Computed values

According to r2SCAN, Sn_Sb in orthorhombic Sc4SbTe3 (space group Cmmm) (substitution level 1/4) has an electronic density of states near the Fermi level (within about 0.4 eV) of 0.650 states/eV per atom.

At the LDA level, V_Te^0 (6-fold site) in orthorhombic La4Te7 (space group Cmm2) (33-site supercell) shows an electronic density of states near the Fermi level (within about 0.4 eV) of 0.182 states/eV per atom.

At the HSE06 level, a cubic Ra2Si(110) slab (space group Fm-3m) (11.4 Å slab) shows a calculated band gap of 0.19 eV.

At the PBEsol level, a (110)-oriented film of W2IrRh (approx. thickness 8 Å, Co instead of the outermost Rh) shows a calculated band gap of 0.00 eV.

According to N12-SX, the (001) surface of IrPTe (space group P21/c) (12.1 Å film) has a calculated band gap of 0.60 eV.

At the LDA level, cubic V6MoFe (space group Pm-3) shows an electronic density of states near the Fermi level (within about 0.4 eV) of 1.140 states/eV per atom.

According to r2SCAN, a tetragonal Rh2PdSn(100) slab (space group I4/mmm) (6.1 Å slab) has an electronic density of states near the Fermi level (within about 0.2 eV) of 1.225 states/eV per atom.

According to PBEsol, Ag2HgGeO2Te2 (space group C2) has a θD^el of 167.1 K.

At the PET-MAD-S 1.6 (machine-learned potential) level, a neutral Cu-on-Sn antisite (next to 12 Cu, 1 Sc and 3 Sn) in ScCu8Sn3 (space group P3m1) (36-atom cell, from the pure elements) shows a ΔEf of -0.39 eV.

According to PBEsol, V_Al^0 (next to 5 Ag and 7 Al) in monoclinic Ag3Al5 (space group P2/m) (32-site supercell) has an electronic density of states near the Fermi level (within about 0.4 eV) of 0.329 states/eV per atom.

When Mg2Ga (P-62c) is measured, the volume is 20.15 Å³/atom (diffraction). According to r2SCAN, hexagonal Mg2Ga (space group P63/mmc) has an average volume per atom of 20.3 Å^3/atom.

At the LDA level, C_N^0 (site 3 of 3) in monoclinic Hf6CN5 (space group P2/m) (24-site supercell) shows an electronic density of states near the Fermi level (within about 0.4 eV) of 0.230 states/eV per atom.

According to r2SCAN+SOC, In6GaSnP6 (space group P1) (close pair) has a pair interaction energy E_int (negative values indicate attraction) of -1.029 eV.

At the PBEsol level, V_Rh^0 in orthorhombic IrRh2CoO8 (space group Cmmm) (24-site supercell) (remark: doubtful) shows a total spin magnetic moment of the cell of 2.558 μ_B.

According to B3LYP, Sc2InF7 (space group Cmmm) has an onset energy of strong light absorption (abs. coeff. 10/μm) of 6.019 eV, a R at 589 nm of 5.972 %, a real refractive index (589 nm) of 1.647, an extinction coefficient κ (λ = 589 nm) of 0.000, a real refractive index (193 nm) of 2.191 and an extinction coefficient κ (λ = 193 nm) of 0.578.

At the LDA level, a tetragonal Y3Te2Se(100) slab (space group I4/mmm) (8.4 Å slab) (remark: doubtful: it includes the strain energy of another functional's geometry) shows a surface energy of 0.99 J m-2.

At the r2SCAN level, O_F in cubic MgTl2MnF6 (space group Fm-3m) (substitution level 1/18) shows a substitutional energy of 2.43 eV.

At the r2SCAN level, a neutral C interstitial in HfTiC2 (space group P4/nmm) (32-atom cell) shows a displacement d_max of the most displaced host atom of 0.438 Å.

At the PBEsol level, a tetragonal GdPt2Ge2(100) slab (space group P4/nmm) (4.3 Å slab) shows a net spin moment of 1.39 μB/atom.

According to r2SCAN, a tetragonal Nb6WPd(100) slab (space group I4/mmm) (4.6 Å slab) has a nearest-neighbor distance averaged over all atoms of 2.658 Å, a slab thickness d between the centres of the outermost atoms of 2.357 Å and a smallest interatomic separation of 2.549 Å.

According to MACE-MPA-0+D3(BJ) (machine-learned potential), Cs4Bi2O5 (space group Cm) has a heat of formation of -1.50 eV per atom.

At the HISS level, rhombohedral La3LuO6 (space group R-3) shows a calculated maximum bandgap in the neighbourhood of the Fermi energy of 6.030 eV and a calculated HOMO-LUMO energy gap ΔEHL of 6.030 eV.

According to PET-OMAD-S (machine-learned potential), rhombohedral K4PdAs2 (space group R-3m) has a heat of formation of -0.28 eV per atom.

According to v2-sregTM, Au substituting for Cr in L12 CrPt3 (space group Pm-3m) (12.5% Au) has an electronic density of states near the Fermi level (within about 0.4 eV) of 1.042 states/eV per atom, a spin polarization around the Fermi energy of 47.38 %, a total spin magnetic moment of the cell of 18.63 μ_B and a maximum site-projected spin moment of 2.851 μ_B.

At the HSE06 level, an orthorhombic SnHg3Se4(010) slab (space group Pmn21) (15.0 Å slab) shows an electron affinity χ of 3.63 eV.

Measurements on KNiF3 (Pm-3m) find a band gap of 6.2 eV (cubic perovskite, approximate value) and an ordered moment of 2.2 μB (perovskite, for Ni). According to HSE06, cubic perovskite potassium nickel trifluoride has a calculated maximum bandgap in the neighbourhood of the Fermi energy of 6.254 eV, a calculated HOMO-LUMO energy gap ΔEHL of 6.254 eV and a maximum site-projected spin moment of 1.760 μ_B.

According to mBEEF, V_Ni^0 (14-fold site) in tetragonal IrCoNi2Al4 (space group I4mm) (pure-element reservoirs, 32-atom supercell) (remark: doubtful: it includes the strain energy of another functional's geometry) has a ΔEf of 0.72 eV.

At the HSE06 level, a monoclinic CaIn3Bi2(110) slab (space group C2/c) (11.2 Å slab) shows a calculated band gap of 0.00 eV.

According to r2SCAN, a (100)-oriented film of CaPdAgSi2 (around 10 Å in thickness) has an electronic density of states near the Fermi level (within about 0.2 eV) of 0.474 states/eV per atom.

At the r2SCAN+D3(BJ)-ATM level, a neutral H interstitial in NbVI6 (space group P-31m) (24-atom cell, from the pure elements) shows a ΔEf of 2.11 eV.

According to vdW-DF, orthorhombic Ba2ZnAl2 (space group Immm) has an electronic density of states near the Fermi level (within about 0.2 eV) of 0.832 states/eV per atom.

At the PBEsol level, a neutral Au-on-Ni antisite in AuNiBi2 (space group P-3m1) (36-atom cell) (remark: doubtful) shows an electronic density of states near the Fermi level (within about 0.4 eV) of 0.476 states/eV per atom.